Within HSEsol, Cu2Ga2Se3S [C2, no. 5] is found to have a formation enthalpy of -0.66 eV/atom.
La2PdGe [P21/m, no. 11] was studied in r²SCAN, where its formation enthalpy equals -0.89 eV/atom.
NaCuMnSe2 [P3m1] was studied in r2SCAN+rVV10, where its formation enthalpy equals -0.84 eV/atom.
Within r²SCAN, Gd3CoAl3Si2 [P-62m, no. 189] is found to have a formation enthalpy of -0.67 eV/atom.
galena (PbS) [Fm-3m, no. 225] was studied in r²SCAN, where its formation enthalpy equals -0.67 eV/atom. In the lab, it shows a formation enthalpy of -100 kJ/mol (298 K).
Within r2SCAN+rVV10, Tm10S19 [P42/n, no. 86] is found to have a formation enthalpy of -2.10 eV/atom.
Within r²SCAN, Cs8Mg3Cd(SeO4)8·24H2O [P-1, no. 2] is found to have a formation enthalpy of -1.25 eV/atom.
Within r²SCAN, Zr2TiSnO8 [P2, no. 3] is found to have a formation enthalpy of -3.12 eV/atom.
Within r²SCAN, Sr4Hg3Sb [I4/mmm] is found to have a formation enthalpy of -0.76 eV/atom.
Within r²SCAN, YPt7Sb2 [I4/mmm, no. 139] is found to have a formation enthalpy of -0.63 eV/atom.
Within r2SCAN+rVV10, Ag3AsSe3 [R3c, no. 161] is found to have a formation enthalpy of -0.11 eV/atom. When Ag3AsSe3 (R3c) is measured, the formation enthalpy is -101.8 kJ/mol (powder, 298 K, EMF with solid electrolyte).
B2 FeCo was studied in r²SCAN, where its formation enthalpy equals -0.22 eV/atom.
MgCdTeSe [R3m, no. 160] was studied in HSEsol, where its formation enthalpy equals -0.92 eV/atom.
TiTa3Nb6 [P21/m, no. 11] was studied in r²SCAN, where its formation enthalpy equals 0.02 eV/atom.
Within r²SCAN, Ti4SiN2 [P63/mmc, no. 194] is found to have a formation enthalpy of -1.33 eV/atom.
Within r²SCAN, pyrite-type MgSe2 is found to have a formation enthalpy of -0.99 eV/atom.